{"formula": "Ca9Te2SeC9", "sg": "P-62m", "xc": "r²SCAN", "atomic volume [Å³/atom]": 20.1}
{"formula": "tetragonal Mn2GeSe4", "sg": "I-42m, #121", "case": "-0.8% uniaxial strain along [001]", "xc": "HSE", "calculated lowest direct band-gap energy E_dir [eV]": 2.391, "largest atomic spin magnetic moment [μB]": 4.338}
{"formula": "trigonal Ta2TiSi2C5", "sg": "P3m1, #156", "case": "at 20 GPa", "xc": "GGA-PBEsol", "DOS within ~0.2 eV of E_F [states/eV per atom]": 0.392}
{"formula": "Heusler Mn2VAl", "xc": "MVS", "remark": "doubtful", "DOS within ~0.2 eV of E_F [states/eV per atom]": 0.374, "Fermi-surface average of v_F [10⁵ m/s]": 4.309, "degree of spin polarisation around E_F [%]": 41.85, "largest atomic spin magnetic moment [μB]": 2.955, "lab value": "ordered moment 1.5 μB (for Mn, give or take 0.3, by neutron diffraction)"}
{"formula": "tetragonal PdTa2O6", "sg": "P-421m, #113", "xc": "GGA-PBEsol", "atomic volume [Å³/atom]": 11.9}
{"formula": "rhombohedral ordered Cd0.5Hg0.5Se0.25Te0.75", "sg": "R-3m, #166", "xc": "GGA-PBEsol", "calculated band gap [eV]": 0.00}
{"formula": "rhombohedral CaCuF6", "sg": "R-3, #148", "xc": "vdW-DF-C09", "remark": "doubtful: the average over energy may be far from the value at the Fermi level itself, and can even change the other way", "DOS within ~0.2 eV of E_F [states/eV per atom]": 0.652}
{"formula": "trigonal Li14Mn2O9", "sg": "P-3, #147", "case": "+2% biaxial strain in the (0001) plane", "xc": "PBEsol+SOC", "total magnetic moment per atom [μB/atom]": 0.40}